Q: What does LDA give for O₄PSc (space group I-4)?
A: The lowest ω_opt(Γ) (< 0 if imaginary) is 31.62 cm^-1.

Task: estimate the GGA-PBEsol result for TiTaMo2 (space group Imm2).
Answer: cell volume per atom 16 Å³ per atom

Q: What does GGA-PBEsol give for O₆Pb₂SnZr (space group P4/mmm)?
A: The cell volume per atom is 14 Å³ per atom.

Task: estimate the HSE03 result for orthorhombic MgSiN2 (space group Pna21) (-1.2% uniaxial strain along [010]).
Answer: calculated energy gap 5.3 eV
Experiment gives unstrained MgSiN2 (Pna21) a band gap of 5.6 eV (X-ray emission and absorption).

Q: What does PW91 give for LiLaAg2 (space group P4/mmm) (-0.8% uniaxial strain along [110])?
A: The average DOS within approximately ±0.2 eV of the Fermi level is 0.674 states/eV per atom, the average Fermi velocity is 5.157 10⁵ m/s, the energy relative to the unstrained structure is 0.198 meV per atom and the uniaxial normal stress (compression negative) is -0.197 GPa.

Q: What does GGA-PBEsol give for 2H-Si?
A: The cell volume per atom is 20 Å³ per atom.
As measured, Si (Fd-3m) has a volume of 20.02 Å³/atom (300 K, diffraction).

Q: What does SCAN give for HgPbSSe (space group R3m) (remark: doubtful: it includes the strain energy of another functional's geometry)?
A: The formation energy per atom is -0.3 eV atom⁻¹.

Q: What does r2SCAN+D3(BJ) give for MgO₆Sn₅ (space group P4mm) (biaxially strained by +0.75% in the (001) plane)?
A: The cell volume per atom is 17 Å³ per atom.

Q: What does PET-OMat-S (machine-learned potential) give for Fe2Pt2PdNi (space group Cm)?
A: The cell volume per atom is 13 Å³ per atom.

Q: What does PBE+D3(BJ) give for LiGaNCl (space group R3m) (remark: without LO-TO splitting)?
A: The highest Γ-point phonon frequency is 555 cm^-1.

Q: What does PBE+D3(BJ) give for InSe (space group R3m)?
A: The lattice parameter a is 4.025 Å, the lattice constant c is 24.82 Å, the density is 5.543 g/cm^3 and the average nearest-neighbor distance is 2.655 Å.
In experiments on it, a = 4.002, c = 24.961 Å (γ, single crystal) and the density is 5.53 g/cm³ (rhombohedral).

Q: What does GGA-PBEsol give for GaLuO₃ (space group Cm)?
A: The lowest ω_opt(Γ) (< 0 if imaginary) is 86.37 cm^-1, the direction-averaged optical dielectric constant is 3.316 and the direction-averaged n(0) is 1.821.

Q: What does GFN1-xTB (tight binding) give for B1 AgCl?
A: The CBM effective mass is 0.74 m0.
In the lab, AgCl (Fm-3m) shows an electron mass of 0.3988 m_e (cyclotron resonance).

Q: What does r²SCAN give for CdCu₂O₄Sn (space group P312) (biaxially strained by +3% in the (10-10) plane)?
A: The average DOS within approximately ±0.4 eV of the Fermi level is 0.154 states/eV per atom.

Q: What does SevenNet-l3i5 (machine-learned potential) give for PdNi5 (space group P-6m2)?
A: The formation energy per atom is 0.1 eV atom⁻¹.

Task: estimate the GGA-PBE result for SiSn (space group P63mc) (-1% uniaxial strain along [1-100]).
Answer: calculated minimum direct band gap 0.155 eV

Task: estimate the GGA-PBEsol result for N₃Sc₂Y (space group P-3m1) ((0001)-plane biaxial strain: +1%, cell clamped out of plane).
Answer: average DOS within approximately ±0.2 eV of the Fermi level 0.026 states/eV per atom, energy relative to the unstrained structure 3.397 meV per atom and average of the two in-plane principal stresses (tension taken as positive) 4.639 GPa

Task: estimate the MACE-MPA-0 (machine-learned potential) result for O₆PbSrTi₂ (space group Fm-3m) (constrained to the BaSrTi₂O₆ lattice).
Answer: polycrystalline longitudinal elastic wave velocity vl 6.605 km/s, transverse elastic wave velocity in the polycrystal 3.753 km/s and Debye temperature from elastic wave velocities 532.4 K

Q: What does MEAM (force field) give for Al₄Ni₃ (space group C2/m) (remark: doubtful: it relaxed to a cell whose proportions differ from the given one's by over 8%; without LO-TO splitting)?
A: The highest Γ-point phonon frequency is 399 cm^-1.

Q: What does GGA-PBE give for Pb2P2O7 (space group P21/c) (+4.5% biaxial strain in the (001) plane)?
A: The calculated minimum direct band gap is 3.892 eV.

Q: What does SevenNet-0 (machine-learned potential) give for Ti2CrN3 (space group Immm)?
A: The cell volume per atom is 9 Å³ per atom.

Task: estimate the HSE06@PBE result for AlBN₂ (space group P-3m1) (1.5 GPa).
Answer: calculated energy gap 3.3 eV

Q: What does GGA-PBE give for cubic perovskite O₃PbSn?
A: The formation energy per atom is -1.3 eV atom⁻¹.

Q: What does GLLB-SC give for BiSbSeTe₂ (space group Pm) (+4.5% shear deformation between [010] and [100])?
A: The calculated energy gap is 0.2 eV.

Task: estimate the MACE-MPA-0 (machine-learned potential) result for WMoN2 (space group Pmm2) (-1% uniaxial strain along [001]).
Answer: cell volume per atom 10 Å³ per atom

Q: What does GFN1-xTB (tight binding) give for Sn5SiGe6 (space group P3m1)?
A: The cell volume per atom is 28 Å³ per atom.

Task: estimate the LDA result for cubic Br₃CsPb.
Answer: mh* (harmonic average over directions) 0.101 m0, shear modulus (VRH average) 9.54 GPa, Hill-averaged Young's modulus 25.44 GPa, elastic tensor component C11 61.90 GPa and elastic tensor component C12 7.18 GPa
In experiments on Br3CsPb (Pnma), the hole mass is 0.24 m_e (single crystal, angle-resolved photoelectron spectroscopy) and the Young's modulus is 15.8 GPa.

Q: What does MACE-MPA-0 (machine-learned potential) give for HfO₆SnZn₂ (space group R3)?
A: The shear modulus (VRH average) is 78.88 GPa, the Hill-averaged Young's modulus is 197.2 GPa, the elastic tensor component C11 is 277.3 GPa, the elastic tensor component C12 is 107.6 GPa, the elastic tensor component C13 is 70.52 GPa and the elastic tensor component C33 is 174.2 GPa.

Q: What does LDA give for TaNbN2 (space group P-6m2)?
A: The average DOS within approximately ±0.2 eV of the Fermi level is 0.197 states/eV per atom and the average Fermi velocity is 4.330 10⁵ m/s.

Task: estimate the PW91 result for a sheet of Mo2ReS3Se3.
Answer: calculated energy gap 0.0 eV

Q: What does BLYP+U give for Ba2FeTeO6 (space group P4/mmm) (P4/mmm order with 67% unlike pairs)?
A: The net magnetic moment μ is 0.4 μB per atom.

Q: What does GGA-PBEsol give for Cr₂MoN₄W (space group Pmm2) (biaxially strained by -0.75% in the (001) plane)?
A: The longest N–neighbour distance in the first coordination sphere is 2.118 Å and the out-of-plane strain ε⊥ for the (001) orientation is 0.407 %.